formula & space group & case & method & remark & formation energy per atom [eV/atom] & measured \\
\hline
Gd3B2O6F3 & C2/c, monoclinic & - & PBE+U & - & -3.73 & - \\
ordered CdS0.75Te0.25 & Cm, monoclinic & - & AM05 & doubtful: it includes the strain energy of another functional's geometry & -0.50 & - \\
Lu2Sc6CN & Fm-3m, cubic & - & PBE & - & -0.34 & - \\
MgCu2SiS4 & P-3m1, trigonal & - & PBE & - & -0.37 & - \\
FePt & Pm-3m, cubic & - & r2SCAN & not the ground state & -0.18 & FePt (P4/mmm): formation enthalpy -45.9 kJ/mol (give or take 0.02) \\
Mn15Gd2Ho3 & R-3m, rhombohedral & - & PBE+U & - & 0.34 & - \\
AlGaNAs & Pmm2, orthorhombic & - & revPBE & doubtful: it includes the strain energy of another functional's geometry & -0.32 & - \\
Cu5In3O4 & Cm, monoclinic & - & SevenNet-0 (machine-learned potential) & - & -0.52 & - \\
Sn4S2Se3Te3 & P3m1 & - & PBE+D3(BJ) & - & -0.28 & - \\
SnGaCa2 & Amm2, orthorhombic & - & PET-OMAD-S (machine-learned potential) & - & -0.62 & - \\
InScY6N8 & P2/m, monoclinic & - & PW91 & doubtful: it includes the strain energy of another functional's geometry & -1.53 & - \\
Hf3ZrSSe7 & - & sheet & MS2 & doubtful: it includes the strain energy of another functional's geometry & -1.42 & - \\
Zr2Pb3O7 & I4/mmm, tetragonal & - & PBE & doubtful: it includes the strain energy of another functional's geometry & -2.17 & - \\
HgCdCs2F6 & Fm-3m, cubic & - & r2SCAN & doubtful: it includes the strain energy of another functional's geometry & -2.46 & - \\
Fe2AlB2 & Cmmm & - & SCAN & doubtful: it includes the strain energy of another functional's geometry & -0.38 & - \\
RuVHf2 & P4/mmm, tetragonal & - & PBEsol & - & -0.30 & - \\
PtLaSi & I4_1md, tetragonal & - & SevenNet-0 (machine-learned potential) & - & -1.18 & - \\
CuInTe2 (copper indium ditelluride) & - & nanosheet & PBEsol+D3(BJ) & - & 0.23 & - \\
Ni6Co3Fe2Mn & Pmm2, orthorhombic & - & PBEsol & - & -0.04 & - \\
CoNb4Si & P4/mcc, tetragonal & - & PBE & - & -0.37 & - \\
Ti2WHfO8 & Cm, monoclinic & - & r2SCAN & - & -3.03 & - \\
NiCuCo & P3m1, trigonal & - & optB88-vdW & doubtful: it includes the strain energy of another functional's geometry & 0.07 & - \\
CdZn2MgO4 & Pm, monoclinic & - & SevenNet-0 (machine-learned potential) & - & -1.64 & - \\
Bi4TaGaCd2 & Pmm2, orthorhombic & - & rev-vdW-DF2 & - & 0.45 & - \\
PbZn2GeO6 & R3, rhombohedral & - & PBEsol & - & -1.37 & - \\
GaPdLiH6 & P-31c, trigonal & - & WC & doubtful: it includes the strain energy of another functional's geometry & -0.05 & - \\
MgZn3SnO6 & R3m & - & LAK & doubtful: it includes the strain energy of another functional's geometry & -1.95 & - \\
Co2Si (dicobalt silicide) & I4/mmm, tetragonal & - & PBEsol & - & -0.40 & Co2Si (Co2Si type, orthorhombic, Pnma): formation enthalpy -27.6 kcal/mol \\
SnWS4 & P-6m2, hexagonal & - & r²SCAN+D3(BJ) & - & -0.53 & - \\
VWS2Se2 & P-6m2, hexagonal & - & PET-OMat-S (machine-learned potential) & doubtful: it includes the strain energy of another functional's geometry & -0.69 & - \\
BaSb2 & Cmmm, orthorhombic & - & LDA & doubtful: it includes the strain energy of another functional's geometry & -0.66 & - \\
CrTiP & P-62m, hexagonal & - & LDA & doubtful: it includes the strain energy of another functional's geometry & -1.07 & - \\